Computed values

When GeSnO4 (C2) is calculated with PBEsol, the volume is 19.0 Å³ per atom. When MgCuSTe (P4/mmm) is calculated with MS-B86bl, the density of states within about 0.2 eV of the Fermi level is 0.425 states/eV per atom and the mean Fermi velocity is 4.848 10⁵ m/s. When Mo3Fe (Pm-3n) (at the lattice parameters of V3Fe) is calculated with r2SCAN (remark: doubtful: two programs disagree under PBEsol), the net moment is 0.56 μB per atom. When Nb2GaC MAX phase (P6_3/mmc) is calculated with r2SCAN, the volume is 14.4 Å³ per atom. We ran r2SCAN on ordered Cd0.875Zn0.125Se0.125Te0.875 (R3m) (+1% biaxial strain parallel to (0001)) and found that its volume is 34.0 Å³ per atom. When Ti3TaCo4Si4 (Pmm2) is calculated with MACE-MPA-0 (machine-learned potential), the lowest optical phonon at the zone centre (negative if imaginary) is 62.23 cm⁻¹. When Ca2Rh3Zn (R-3m) is calculated with SCAN (remark: doubtful: it includes the strain energy of another functional's geometry), the energy of formation is -0.50 eV per atom. We ran TM on Y3PbC (Pm-3m) (+1.6% biaxial strain parallel to (110)) and found that its volume is 23.9 Å³ per atom. We ran r2SCAN+D3(BJ) on GaSb3S3Te3 (Pm) (-1.5% strain along the [010] axis, no transverse cell relaxation) and found that its energy relative to the unstrained cell is 2.060 meV/atom and its uniaxial stress, positive in tension is -1.554 GPa. When AsGaO3 (P4mm) is calculated with HSE06+D3, the density is 5.554 g/cm³, the mean distance to the nearest neighbour is 1.894 Å, the lattice constant a is 3.483 Å, the lattice constant c is 4.748 Å and the mean distance from the As site to its 4 nearest neighbours is 2.058 Å. When NiMoF6 (R-3) (+1.2% uniaxial strain along [0001]) is calculated with MACE-MPA-0 (machine-learned potential), the energy relative to the unstrained cell is 0.396 meV/atom and the uniaxial stress, positive in tension is 0.757 GPa. We ran r2SCAN on LuVPO (Pmma) and found that its largest spin moment on one atom is 2.045 μB. We ran MS0 on TaS2 (P2_1/c) and found that its density of states within about 0.4 eV of the Fermi level is 0.297 states/eV per atom. We ran LDA on NbIr2Co (Ama2) (remark: doubtful: it includes the strain energy of another functional's geometry) and found that its energy of formation is -0.49 eV per atom. We ran r2SCAN+D3(BJ) on C8H10N2O6 (P1) (uniaxially strained by +2.4% along [100]) and found that its longest distance from H to its first shell of neighbours is 1.096 Å and its mean transverse strain is -0.771 %. When HfV2Ta6C6 (Immm) (-1.2% biaxial strain in the (010) plane) is calculated with r2SCAN, the volume is 12.4 Å³ per atom. We ran rVV10 on C3H5N9 (P-1) (at p = 4.5 GPa) (remark: doubtful) and found that its hole mass (harmonic mean over directions) is 4.685 m_e. We ran EAM (force field) on Ti3MoAl2 (P-3m1) (remark: without LO-TO splitting) and found that its top optical phonon is 272 cm⁻¹. When MgGa2SiAs4 (C2) is calculated with LDA (remark: doubtful: it includes the strain energy of another functional's geometry), the energy relative to the I-42m order is 21.74 meV/atom. We ran HSE06+D3(BJ) on VW3Se7Te (P3m1) and found that its largest spin moment on one atom is 1.206 μB. We ran HISS on Rh4NiCu5 (P3m1) (+0.5% biaxial strain parallel to (0001)) and found that its density of states within about 0.2 eV of the Fermi level is 0.286 states/eV per atom, its spin polarisation near the Fermi level is -13.31 % and its largest spin moment on one atom is 1.431 μB. We ran RPA@r2SCAN on TaCu5 (P-62m) and found that its energy of formation is 0.11 eV per atom. We ran SCAN on Pb3Cd3SSe5 (P3m1) and found that its theoretical smallest direct gap is 1.361 eV. We ran HSE06 on Cr3Mg4Al4 (Cm) (at the lattice parameters of Cr3Al4In4) and found that its largest spin moment on one atom is 4.033 μB. We ran MS0 on SrPdGa (P-62m) and found that its density of states within about 0.2 eV of the Fermi level is 0.517 states/eV per atom. When MnCo4Ni4 (I4/mmm) is calculated with PBEsol+DMFT, the theoretical band gap is 0.00 eV. We ran TM on Mo2RuCo3 (R-3m) and found that its density of states within about 0.2 eV of the Fermi level is 1.095 states/eV per atom, its spin polarisation near the Fermi level is -11.78 % and its largest spin moment on one atom is 1.332 μB. When TaRh6Au2 (Immm) is calculated with SOGGA, the theoretical band gap is 0.00 eV. When AgCu6Ge (P-6m2) is calculated with SevenNet-l3i5 (machine-learned potential), the volume is 13.1 Å³ per atom. Experimentally, unstrained GdVO4 (I41/amd) has a volume of 13.86 Å³/atom (293 K, diffraction). We ran PBEsol on zircon GdVO4 (uniaxially strained by +1% along [110]) and found that its volume is 13.6 Å³ per atom. We ran HSE06 on rock-salt VN (Fm-3m) (at 8 GPa) and found that its density of states within about 0.2 eV of the Fermi level is 0.593 states/eV per atom and its mean Fermi velocity is 6.308 10⁵ m/s. When Ni5GeSi (P4/mmm) is calculated with PET-OMat-S (machine-learned potential), the elastic constant C44 is 107.0 GPa, the Poisson's ratio (Hill average) is 0.315, the longitudinal speed of sound in a polycrystal is 6.023 km/s, the transverse speed of sound in a polycrystal is 3.128 km/s and the elastic Debye temperature is 458.0 K.